First-principles data

Crystal	Space group	System	Functional	Remark	Result	experiment
OsPt2Ni	P4/mmm, no. 123	-	PET-OMat-S (machine-learned potential)	-	average volume per atom 14.2 A^3/atom	-
cubic perovskite strontium stannate	-	-	rigid-ion Morse (force field)	-	average volume per atom 13.5 A^3/atom	SrSnO3 (Pnma): volume 13.13 Å³/atom (diffraction)
sulvanite-type copper tantalum telluride	-	-	PBE0	-	calculated lowest direct bandgap 3.032 eV	-
YSc2InN4	I4/mmm	-	MACE-MPA-0 (machine-learned potential)	-	lowest zone-centre optic mode frequency (negative when imaginary) 150.6 cm^-1	-
CrWSb2	P-3m1	-	MACE-MPA-0 (machine-learned potential)	doubtful: it relaxed to a cell whose proportions differ from the given one's by over 8%	C44 113.9 GPa; Voigt-Reuss-Hill Poisson ratio ν_VRH 0.292; polycrystalline longitudinal elastic wave velocity v_l 3.733 km/s; S-wave velocity of the polycrystalline material 2.024 km/s; Debye temperature derived from elastic moduli 245.8 K	-
brookite titanium dioxide	Pbca, no. 61	+5.4% shear, axes [010] and [001]	DFT-LDA	-	energy difference ΔE with respect to the unstrained lattice 9.483 meV atom⁻¹; stress in shear 5.343 GPa	-
InAuO	Cmme	-1% biaxial strain in the (100) plane	DFT (PBEsol)	-	calculated energy gap 0.00 eV	-
titanium monosulfide (TiS)	P-6m2, no. 187	-	PET-OMAD-S (machine-learned potential)	-	average volume per atom 14.3 A^3/atom	TiS (R-3m): volume 14.86 Å³/atom (diffraction)
open-framework silicon (Si24)	-	(100) biaxial strain, ε = -3%	r2SCAN+rVV10	-	m_e* 0.29 mₑ	unstrained Si (phase not stated): electron mass 0.19 m_e (smallest effective mass)
ordered Cd0.75Hg0.25S0.5Se0.5	Pmm2, no. 25	-	Stillinger-Weber (force field)	without LO-TO splitting	top zone-centre optical mode 371 cm^-1	-
CsNC	Amm2, no. 38	lattice fixed to that of CsNO	r2SCAN meta-GGA	without LO-TO splitting	top zone-centre optical mode 2147 cm^-1	-
ordered Ge1.5Si1.5N4	P-6, no. 174	+2.4% equibiaxial strain in (0001), other strain components zero	DFT (PBEsol)	without LO-TO splitting	top zone-centre optical mode 920 cm^-1	-
Al3O4	Imma, no. 74	at p = 3 GPa	MACE-MPA-0 (machine-learned potential)	doubtful: it relaxed to a cell whose proportions differ from the given one's by over 8%	average volume per atom 9.5 A^3/atom	-
Pd3Au5	P4mm, no. 99	-	PET-OMat-S (machine-learned potential)	without LO-TO splitting	top zone-centre optical mode 185 cm^-1	-
Hf2CuAl	P3m1, no. 156	lattice fixed to that of Ti2CuAl	DFT (PBE)	-	D(E) averaged from about 0.2 eV below to about 0.2 eV above E_F 0.573 states/eV per atom; Fermi velocity averaged over the Fermi surface 3.179 10⁵ m/s; Drude plasma energy ħω_p averaged over directions 3.552 eV; basal-plane Drude plasma energy ħω_p 4.010 eV; Drude plasma energy ħω_p along the c axis 2.387 eV; (ρλ)_avg over directions 16.58 10⁻¹⁶ Ω m²	-
trigonal Te	P3121	-1.5% uniaxial strain along [11-20]	r2SCAN meta-GGA	-	average volume per atom 35.9 A^3/atom	unstrained Te (P3121): volume 34.00 Å³/atom (diffraction)